{"formula": "CaZrO3", "sg": "P3m1", "xc": "GW (G0W0@PBE)", "computed E_g (direct) [eV]": 5.399}
{"formula": "rhombohedral Zn2GeSnO6", "sg": "R3, rhombohedral", "xc": "PBEsol", "mean atomic volume [Å³/atom]": 10.7}
{"formula": "cubic Cs2AgGaF6", "sg": "Fm-3m, cubic", "xc": "GW (G0W0@PBE)", "computed E_g (direct) [eV]": 5.637}
{"formula": "trigonal GaAlNAs", "sg": "P3m1, trigonal", "xc": "PET-MAD-S 1.6 (machine-learned potential)", "mean atomic volume [Å³/atom]": 16.1}
{"formula": "orthorhombic sodium hydroxide (NaOH)", "sg": "Pbcm, orthorhombic", "case": "biaxial ε_∥ = +0.75%, (010) plane", "xc": "PBEsol", "conduction-band effective mass [m_0]": 0.43}
{"formula": "orthorhombic YGa2N3", "sg": "Cmcm, orthorhombic", "case": "fixed YSc2N3 cell", "xc": "PBE", "mean nearest-neighbour (NN) spacing [Å]": 2.081, "average distance from the Ga site to its 6 nearest neighbors [Å]": 2.311}
{"formula": "zinc selenide (ZnSe)", "xc": "PET-MAD-S 1.6 (machine-learned potential)", "mean atomic volume [Å³/atom]": 22.7, "measured": "volume = 22.55 Å³/atom (diffraction)"}
{"formula": "ThPb", "sg": "Pm-3m", "xc": "r2SCAN+SOC", "density of states within about 0.2 eV of the Fermi energy [states/eV per atom]": 1.289}
{"formula": "cubic TaW2Re", "sg": "F-43m, cubic", "xc": "r2SCAN", "remark": "doubtful", "density of states within about 0.2 eV of the Fermi energy [states/eV per atom]": 0.386}
{"formula": "AuCu3As2", "sg": "P-4m2", "xc": "MACE-MPA-0 (machine-learned potential)", "heat of formation [eV atom⁻¹]": 0.09}
{"formula": "germanium monosulfide (GeS)", "case": "2D sheet", "xc": "HSE06", "electron affinity χ [eV]": 3.07}
{"formula": "monoclinic TaNbAs2O10", "sg": "Pm, monoclinic", "xc": "PBEsol", "mean atomic volume [Å³/atom]": 12.5}